Within HSE06, lutetium aluminum silicide (Lu₂AlSi₂) in Immm (at the lattice parameters of Hf₂AlSi₂) is found to have an average DOS within approximately ±0.2 eV of the Fermi level of 0.352 states/eV per atom.
Within GAM, rubidium barium antimonide (RbBaSb) in P6₃/mmc is found to have a formation energy per atom of -0.5 eV/atom.
Within TM, titanium gallium nitride (Ti₂GaN) in R3̄m is found to have an atomic volume of 13 Å³/atom.
Within LDA, PbHfO3 in R3m is found to have a formation energy per atom of -2.8 eV/atom.
Within r2SCAN+D3(BJ)-ATM, ordered Ga₀.₄In₀.₆N in R3m is found to have a hole eff. mass (directional harmonic avg.) of 0.144 m₀.
Within PBEsol, the Ta-Rh compound TaRh₅ in P6̄2m is found to have a resistivity ρ at 300 K of 29 μΩ-cm.
KLiHgTe2 in I-4m2 was studied in N12-SX (remark: doubtful), where its hole eff. mass (directional harmonic avg.) equals 0.286 m₀.
the Sr-Ag-In compound SrAgIn in Imm2 ((001) biaxial strain, ε = -2.25%) was studied in HSE12s, where its calculated band gap equals 0.0 eV.
Within r2SCAN, sodium zinc antimonide (NaZnSb) in F4̄3m is found to have a formation energy per atom of -0.3 eV/atom.
half-Heusler SnIrNb ((001) biaxial strain, ε = -1.6%) was studied in optB86b-vdW, where its E_strained − E_unstrained equals 8.748 meV/atom and its average of the two in-plane principal stresses (tension taken as positive) equals -4.381 GPa.
Cd3Zn2Se2Te3 in R3m (+1.5% biaxial strain in the (0001) plane, other dimensions held) was studied in PBEsol, where its minimum optical phonon frequency ω_min at the Γ point (imaginary modes negative) equals 24.51 cm⁻¹.
In experiments on GaAl2N3 (alloy, P63mc), the band gap is 4.87 eV (film, optical transmittance and reflectance). gallium aluminum nitride (GaAl₂N₃) in P3̄m1 (under 2 GPa pressure) was studied in r2SCAN, where its calculated band gap equals 3.7 eV.
NbTaSiC₃ in P3m1 was studied in HISS, where its elastic stiffness coefficient c33 equals 428.2 GPa, its elastic stiffness coefficient c44 equals 53.35 GPa, its isotropic Poisson ratio (VRH) equals 0.316, its polycrystalline longitudinal sound velocity equals 6.915 km s⁻¹, its polycrystalline transverse sound velocity equals 3.583 km s⁻¹ and its Debye temperature from elastic wave velocities equals 512.4 K.
scandium titanium nitride (Sc₂TiN₃) in P3̄m1 was studied in r2SCAN, where its resistivity ρ at 300 K equals 24 μΩ-cm.
Within HSE06+D3(BJ), NbTaCS₂ in C2/m (at the lattice parameters of TaNbCSe₂) is found to have a calculated band gap of 0.0 eV.
Within RPA@r2SCAN, ordered Ba₀.₅Sr₀.₅As in P6̄m2 is found to have a formation energy per atom of -1.2 eV/atom.